DFT results

cubic MnSTe [#216] was studied in PET-OMat-S (machine-learned potential), where its volume equals 19.4 Å³ per atom. monoclinic Co<sub>4</sub>CuNi<sub>3</sub> [#10] (-2% uniaxial deformation along [010]) was studied in SevenNet-l3i5 (machine-learned potential), where its volume equals 10.9 Å³ per atom. Within MACE-MPA-0+D3(BJ) (machine-learned potential), naphthalene (C<sub>10</sub>H<sub>8</sub>) (under 1.5 GPa pressure) (remark: doubtful: it relaxed to a cell whose proportions differ from the given one's by over 8%) is found to have a volume of 8.8 Å³ per atom. When C10H8 (P21/c) at ambient pressure is measured, the volume is 9.50 Å³/atom (80 K, diffraction). monoclinic C<sub>7</sub>H<sub>8</sub>P<sub>4</sub>Te [#4] was studied in rVV10, where its volume equals 13.5 Å³ per atom. tetragonal CoLaRuSi<sub>2</sub> [#119] was studied in PET-OMat-S (machine-learned potential), where its volume equals 17.1 Å³ per atom. monoclinic Al<sub>2</sub>As<sub>6</sub>GaIn<sub>3</sub> [#8] (+2.4% isotropic strain within the (001) plane) was studied in SevenNet-l3i5 (machine-learned potential), where its volume equals 27.3 Å³ per atom. orthorhombic AuCClSe [#63] was studied in SevenNet-0+D3(BJ) (machine-learned potential) (remark: doubtful: it relaxed to a cell whose proportions differ from the given one's by over 8%), where its volume equals 31.8 Å³ per atom. CoAgSn6 [R-3] was studied in HSE06 hybrid DFT, where its volume equals 24.1 Å³ per atom.